Simulation summary

When In2Ga2AlP5 (space group Cm) is calculated with GGA-PBEsol, the mh* (harmonic average over directions) is 0.214 m0, the Hill shear modulus is 41.60 GPa, the E_Hill is 105.8 GPa, the νH is 0.272 and the HV (empirical estimate) is 6.281 GPa. We ran LDA on the zinc-blende ZnS(110) surface (space group F-43m) (15.4 Å film) (remark: doubtful: it includes the strain energy of another functional's geometry) and found that its specific surface energy is 0.64 J/m². We ran HSE on a free-standing 2D crystal of Sn2S3Se (space group Pm) (1 layer) (remark: doubtful) and found that its E_vac − E_VBM is 6.80 eV. We ran PBEsol+D3 on substitutional As on the Se site (As_Se) (next to 3 Ga) in In3GaTe2Se2 (space group P3m1) (1 in 8) (remark: doubtful: it includes the strain energy of another functional's geometry) and found that its substitution energy is 0.92 eV. When Li2CaAg3 (space group P-3m1) is calculated with r²SCAN, the B0 is 41 GPa. In the lab, FeAl (Pm-3m) shows a formation enthalpy of -12.2 kcal/mol (B2). We ran LDA on iron monoaluminide (space group Pm-3m) (remark: doubtful: it includes the strain energy of another functional's geometry) and found that its formation enthalpy is -0.39 eV/atom. We ran GGA-PBEsol on a neutral O-site vacancy (V_O) (site 1 of 6) in LiCuAl10O16 (space group P2/m) (28-atom cell) and found that its calculated largest spacing between adjacent energy levels near the Fermi level is 1.174 eV and its calculated electronic gap between occupied and empty levels is 1.174 eV. When a neutral Li interstitial in ZrTi3O8 (space group Cm) (36-atom cell, from the pure elements) is calculated with MACE-MPA-0+D3(BJ) (machine-learned potential), the formation enthalpy is -1.87 eV. Measurements on bulk GaP (F-43m) find a smallest direct gap of 2.78 eV (298 K, at zone centre). We ran HSE06@PBE on the (110) surface of zinc-blende GaP (space group F-43m) (9.7 Å film) and found that its calculated minimum direct band gap is 2.386 eV. When substitutional Hg on the In site (Hg_In) (site 2 of 2) in In2Ga3P5 (space group R3m) (25% Hg) is calculated with optB86b-vdW (remark: doubtful), the net magnetic moment of the simulation cell (spin only) is 0.496 μ_B and the maximum spin magnetic moment on a single atom is 0.176 μ_B. When the chalcopyrite silver gallium sulfide(110) surface (6.1 Å film) is calculated with vdW-DF, the electron affinity χ is 3.96 eV. We ran GGA-PBE on LaCo2C2 (space group I4/mmm) and found that its DOS within ~0.4 eV of EF is 0.491 states/eV per atom. When a neutral N-site vacancy (V_N) (site 4 of 4) in CrMoN2 (space group P3m1) (32-atom cell) is calculated with r²SCAN, the DOS within ~0.4 eV of EF is 0.514 states/eV per atom. We ran HSE06@PBE on the (11-20) surface of InAlCTe (space group R3m) (7.7 Å film) and found that its calculated Eg is 1.63 eV. When a sheet of α-TiCl3 (space group R-3) (1 layer) is calculated with PBE+D3(BJ), the cleavage energy Ecl is 0.23 J/m². As measured, NaCl (Fm-3m) has a band gap of 8.5 eV. We ran GGA-PBE on rock-salt NaCl (space group Fm-3m) and found that its calculated Eg is 5.18 eV.